Compound  Space group  System  Theory  Remark  Result  measured
AgF$_{2}$Li  C2/m, no. 12  -  PBEsol  -  smallest separation between any silver atom and another atom 2.047 Å  -
C$_{6}$Si$_{5}$Sn  Pm, no. 6  -  GFN1-xTB (tight binding)  without LO-TO splitting  maximum zone-center phonon frequency (no LO-TO splitting) 835 cm-1  -
ordered AlAs$_{0.8}$Sb$_{0.2}$  I$\bar{4}$m2, no. 119  -0.5% biaxial strain in the (001) plane  PBEsol  -  strain energy per atom 0.401 meV atom⁻¹; average of the two in-plane principal stresses (tension taken as positive) -0.509 GPa  -
Bi$_{2}$GaTl  P$\bar{4}$m2, no. 115  -  PBEsol  -  ΔH$_{f}$ 0.06 eV/atom  -
HfSeTe  P$\bar{6}$m2, no. 187  -1.5% biaxial strain in the (0001) plane  PBE  -  density of electronic states g(E) within roughly 0.2 eV on either side of the Fermi level 0.343 states/eV per atom  -
CNZr$_{2}$  R$\bar{3}$m, no. 166  -  revTPSS  -  average v$_{F}$ 8.372 10⁵ m/s  -
galena (PbS)  Fm$\bar{3}$m, no. 225  +2.4% shear strain between [001] and [110]  PBE  without LO-TO splitting  maximum zone-center phonon frequency (no LO-TO splitting) 53 cm-1  unstrained PbS (Fm-3m): highest zone-centre phonon = 65 cm⁻¹ (at 300 K)
vacancy-ordered double perovskite Cs2MoCl6  Fm-3m  -  HSE06  -  largest single-site spin moment (m$_{max}$) 1.805 Bohr magnetons  -
GeO$_{4}$Ti  P$\bar{4}$m2, no. 115  at 4 GPa  SevenNet-0 (machine-learned potential)  -  volume 10.0 Å3/atom  -
ordered Sn$_{0.75}$Ge$_{0.25}$O$_{2}$  Cmmm, no. 65  -2% uniaxial strain along [001]  PET-MAD-S 1.6 (machine-learned potential)  -  volume 11.3 Å3/atom  -
MnRu$_{3}$  P2/m, no. 10  on the lattice of MnFe3  PBE  -  density of electronic states g(E) within roughly 0.2 eV on either side of the Fermi level 1.104 states/eV per atom; average v$_{F}$ 3.271 10⁵ m/s; spin polarization around the Fermi energy 22.29 %; largest single-site spin moment (m$_{max}$) 1.706 Bohr magnetons  -
CuIn$_{5}$O$_{8}$  F$\bar{4}$3m, no. 216  +1.5% uniaxial strain along [001]  r2SCAN  -  density 6.756 g/cc; mean nearest-neighbor separation 2.128 Å; distance from copper to the closest atom in its first coordination shell 2.105 Å; maximum first-shell bond length around copper 2.105 Å; strain averaged over the two transverse directions -0.577 %  -
wurtzite SiGe  P63mc  +2.4% uniaxial strain along [11-20]  PBEsol  -  lowest optical phonon frequency at Γ (imaginary shown as negative) 65.32 cm-1  -
Cd$_{2}$S$_{3}$SeZn$_{2}$  P3m1, no. 156  -  RPBE  -  volume 25.1 Å3/atom  -
SnBiScTe4  -  sheet  vdW-DF  doubtful  E$_{vac}$ − E$_{CBM}$ 3.76 eV  -
Cd$_{6}$SSe$_{5}$  Cm, no. 8  -  PET-OMAD-S (machine-learned potential)  -  volume 27.6 Å3/atom  -
Al2Te3  R3  +3% shear strain between [1-100] and [0001]  BLYP  doubtful  directional harmonic mean hole mass ⟨1/m$_{h}$*⟩⁻¹ 0.503 m₀  -
Mg$_{2}$ScTa  Pmm2, no. 25  -2% biaxial strain in the (001) plane  PBEsol  -  volume 19.8 Å3/atom  -
A15 Cr$_{3}$Ir  -  -  PET-MAD-S 1.6 (machine-learned potential)  -  lowest optical phonon frequency at Γ (imaginary shown as negative) -71.21 cm-1  -
CdZnO2  Cm  -1.5% biaxial strain in the (001) plane  PBE  -  strain energy per atom 2.570 meV atom⁻¹; average of the two in-plane principal stresses (tension taken as positive) -1.819 GPa  -
Ca$_{2}$O$_{6}$SnZr  P4/mmm, no. 123  -  r2SCAN  -  theoretical direct gap E$_{g}$,dir 3.988 eV  -
Al$_{5}$InN$_{6}$  P3m1, no. 156  +3.6% shear strain between [0001] and [11-20]  PBEsol  -  electron band mass 0.36 m₀  -
In$_{2}$N$_{4}$ScY  Imma, no. 74  Imma order with 46% unlike pairs  PBEsol  -  ΔH$_{f}$ -0.87 eV/atom  -
GaP  R$\bar{3}$m, no. 166  at 4 GPa  GW (G₀W₀@PBE)  -  theoretical bandgap energy 1.21 eV  GaP (phase not stated) at ambient pressure: band gap = 2.3 eV (rounded value)
AlSnTi$_{4}$W$_{2}$  R$\bar{3}$m, no. 166  -  PBE  -  density of electronic states g(E) within roughly 0.2 eV on either side of the Fermi level 0.494 states/eV per atom  -
Ge$_{2}$PdPt  P2$_{1}$/m, no. 11  +1.5% uniaxial strain along [010]  PBEsol  -  maximum first-shell bond length around palladium 2.953 Å; strain averaged over the two transverse directions -0.583 %  -
AlAsGaN  P3m1, no. 156  -2% biaxial strain in the (0001) plane  rSCAN  -  density of electronic states g(E) within roughly 0.2 eV on either side of the Fermi level 0.104 states/eV per atom  -
AlInTe$_{3}$  P6$_{3}$/mmc, no. 194  at 4 GPa  PBE  doubtful  density of electronic states g(E) within roughly 0.2 eV on either side of the Fermi level 0.126 states/eV per atom  -
ordered W$_{0.5}$Mo$_{0.5}$Te$_{2}$  -  ultrathin sheet  revPBE  -  theoretical direct gap E$_{g}$,dir 1.068 eV  -
CN$_{3}$Ti$_{4}$  C2/m, no. 12  -  GFN1-xTB (tight binding)  without LO-TO splitting  maximum zone-center phonon frequency (no LO-TO splitting) 538 cm-1  -
O$_{6}$Sr$_{2}$TiZr  P4/mmm, no. 123  at 4 GPa  PBEsol  -  relative volume change -2.158 %  -
rutile NbO$_{2}$  -  -  MS2  -  density of electronic states g(E) within roughly 0.2 eV on either side of the Fermi level 0.472 states/eV per atom  -